At the HSE06 level, Sc2O3 [Pbcn] (lattice fixed to that of In2O3) shows a computed bandgap energy of 5.25 eV. As measured, unstrained Sc2O3 (Ia-3) has an optical gap of 5.65 eV (polycrystal, Tauc analysis of the UV absorption edge).
According to HSE06, FeCu2Ga4 [I4/mmm] (biaxial ε_∥ = -1%, (100) plane) has a computed bandgap energy of 0.00 eV.
According to OFR2, Sc3P2Se [Immm] has a computed bandgap energy of 0.00 eV.
According to r²SCAN, InGaB2N4 [Amm2] (+1.2% uniaxial strain along [010]) has a computed bandgap energy of 2.19 eV.
According to GW (G0W0@HSE06), Pb2GeSe2Te [P3m1] (lattice fixed to that of Pb2SnSe2Te) has a computed bandgap energy of 1.23 eV.
At the LDA level, Nb2Ni [P63/mmc] shows a computed bandgap energy of 0.00 eV.
According to HSE06, Mg3Zn2S4Te [P1] has a computed bandgap energy of 3.50 eV.
At the LDA level, Ca2MgN2 [C2/m] (biaxial ε_∥ = -1%, (001) plane) (remark: doubtful: the gap is so narrow that the bands may be crossed or inverted) shows a computed bandgap energy of 0.12 eV.
According to HSE06, In2SSeTe [Cm] has a computed bandgap energy of 1.23 eV.
At the vdW-DF-cx level, PdCu [R-3m] (on the lattice of PdAg) shows a computed bandgap energy of 0.00 eV. Experimentally, unstrained PdCu (Pm-3m) has a band gap of 0 eV (metallic, no gap).
According to mTASK, Mg3VO4 [P2/c] has a computed bandgap energy of 3.41 eV.
At the r²SCAN level, V2Al [Cmcm] (at 6 GPa) shows a computed bandgap energy of 0.00 eV.
At the HSE06 level, Bi2In2S5O [P1] shows a computed bandgap energy of 1.95 eV.
At the HSE06 level, MoRu2Cu [P4/mmm] shows a computed bandgap energy of 0.00 eV.
According to HSE06, NaSbO2 [C2/c] has a computed bandgap energy of 2.33 eV.
According to MGGAC, BaMg2P2O8 [R-3] has a computed bandgap energy of 6.93 eV.